Cs2SeF4Cl2 (space group I4/m), (101) surface, 11.6 Å film by LDA -> calculated smallest direct gap 3.122 eV
Ag2HgSiSe3Te(010) slab (space group Cm), t_film = 16.7 Å by r2SCAN+SOC -> calculated smallest direct gap 0.949 eV
Mg2GeSiO6(010) slab (space group P2_1/c), t_film = 10.1 Å by HISS -> calculated smallest direct gap 5.621 eV
KTlCdSnTe4 (space group I222) by HSE06 -> calculated smallest direct gap 1.925 eV, hole mass (harmonic mean over directions) 0.655 m_e
Ag2SnSTe2(100) slab (space group Cmc2_1), t_film = 19.9 Å by HSE06 -> calculated smallest direct gap 0.923 eV
potassium lanthanum sulfide (KLaS2) (space group R-3m) by GW (G₀W₀@r2SCAN) -> calculated smallest direct gap 4.244 eV
SnGeSeTe(010) slab (space group Cc), t_film = 12.6 Å by PBEsol -> calculated smallest direct gap 0.542 eV
YSO (space group Cmce), (110) surface, 10.2 Å film by HISS+SOC -> calculated smallest direct gap 3.377 eV
4H-AgI (space group P63mc), sheet, 2 layers by HISS -> calculated smallest direct gap 3.291 eV, hole mass (harmonic mean over directions) 0.521 m_e; vs lab value: bulk AgI (wurtzite, P63mc): band gap = 2.8 eV (300 K)
lanthanum orthoniobate (LaNbO4) (space group P2/c), (010) facet, t_film = 11.3 Å by r2SCAN -> calculated smallest direct gap 4.029 eV; vs lab value: bulk LaNbO4 (monoclinic fergusonite, C2/c): band gap = 4.35 eV (powder, UV-vis diffuse reflectance)
Na2SrO2(11-20) slab (space group P-3m1), t_film = 9.4 Å by HSE06 -> calculated smallest direct gap 2.983 eV
Ca5MgS6 (space group C2/m) by GW (G₀W₀@r2SCAN) -> calculated smallest direct gap 5.029 eV